Calculated properties

[r2SCAN, of the electrons alone, at long wavelengths] NaAsTe2 (R-3m, #166): index of refraction = 4.090, double refraction = 1.873
[r2SCAN] RbNi3HgS2 (R-3m, #166): density = 5.62 g cm⁻³, ΔE vs. competing phases = 41 meV/atom, cohesive energy Ec = 3.54 eV/atom, density of states at the Fermi energy = 0.43 per eV per atom
[r2SCAN, from the optical spectrum] ThIrGa (P-62m, #189): intraband plasma energy ħω_p = 3.24 eV
[PBEsol] LiRuIn2 (Fm-3m), compare: mixture: V_PBEsol = 16.58 A^3/atom, PBEsol formation enthalpy ΔHf at 0 K = -0.162 eV/atom; vs lab value: volume 16.69 Å³/atom (diffraction)
[PBEsol] Cs3PtC2 (P-31m, #162): lowest optical phonon frequency at Γ = 11 1/cm, maximum zone-center phonon frequency without the nonanalytic correction = 1755 1/cm, root mean square phonon frequency ω_rms = 467 1/cm
[r2SCAN+rVV10] germanium tetrahydride (I-43m, #217): volume per atom = 14.2 A^3/atom
[r2SCAN+rVV10] Pm3SnSe2 (Immm, #71): density = 7.05 g cm⁻³, ΔE vs. competing phases = -32 meV/atom, density of states at the Fermi energy = 0.29 per eV per atom
[HSE06] AuAlGeSe4 (C2, #5): theoretical E_gap = 2.09 eV
[r2SCAN+rVV10] orthorhombic magnesium germanium nitride: theoretical smallest direct gap = 3.35 eV; vs lab value: MgGeN2 (Pna21): band gap 4.28 eV (film, optical transmittance)
[r2SCAN+rVV10] Y3Pb2Ge3 (Cmcm, #63): density = 7.70 g cm⁻³, ΔE vs. competing phases = 59 meV/atom, cohesive energy Ec = 4.62 eV/atom, density of states at the Fermi energy = 0.46 per eV per atom
[r2SCAN] Y3O4Br (R-3m, #166) (remark: without LO-TO splitting): maximum zone-center phonon frequency (no LO-TO splitting) = 658 1/cm
[r2SCAN] AgBiO2 (P21/m, #11): formation energy = -0.84 eV/atom
[r2SCAN, of the electrons alone, at long wavelengths] Li6MgBr6Cl2 (Imm2, #44): index of refraction = 1.750, double refraction = 0.004
[r2SCAN] Pt4Al4Si3 (P-43m, #215): formation energy = -0.69 eV/atom
[Boltzmann equation in PET-MAD, on a structure that the potential relaxed and DFT didn't] Y2ZnO2Se2 (P42/nmc), temperature: 300: isotropic average of the lattice thermal conductivity κl at 300 K from MLP-based BTE calculations = 6.40 W/m·K, MLIP-BTE lattice thermal conductivity κL in the best-conducting direction at 300 K = 8.54 W/m·K, smallest eigenvalue of κ_lat (ML potential, phonon BTE, T = 300 K) = 2.11 W/m·K, ratio of maximum to minimum directional lattice thermal conductivity at 300 K from the Boltzmann transport equation with a machine learning interatomic potential = 4.05, isotopically pure mean κL at 300 K (MLIP, BTE) = 6.53 W/m·K, average phonon linewidth-to-frequency ratio at 300 K from the Boltzmann transport equation with a machine-learned interatomic potential = 1.4 %
[optB86b-vdW] delafossite CuInO2 (R-3m): volume per atom = 13.9 A^3/atom; vs lab value: volume 13.60 Å³/atom (diffraction)
[r2SCAN+rVV10, averaged at 300 K] LiMnBi (P4/nmm, #129): average hole effective mass = 0.72 m₀
[r2SCAN with spin-orbit coupling] Li2HgI4 (Pmm2, #25): fraction of the CBM spin texture along a single axis (r2SCAN) = 98 %, r2SCAN spin splitting at the conduction band minimum = 75 meV, fraction of the valence-band-edge spin texture along a single axis (r2SCAN) = 72 %, r2SCAN spin splitting at the valence band maximum = 29 meV, linear-in-k spin-splitting parameter of the conduction band edge from r²SCAN = 1.12 eV Å
[r2SCAN, of the electrons alone] GeOS (Cmc21, #36): double refraction = 0.433, index of refraction = 2.031
[r2SCAN] K2AuAs (Cmcm): magnetic moment per atom = 0.00 μB per atom
[r2SCAN+rVV10] YBiNb2O8 (C2, #5): formation energy = -2.93 eV/atom
[r2SCAN] PbY2O2 (I4/mmm, #139): formation energy = -2.80 eV/atom
[r2SCAN] HfCu2 (P6/mmm, #191): magnetic moment per atom = 0.00 μB per atom
[r2SCAN] TiSnO4 (Cmmm): volume per atom = 11.2 A^3/atom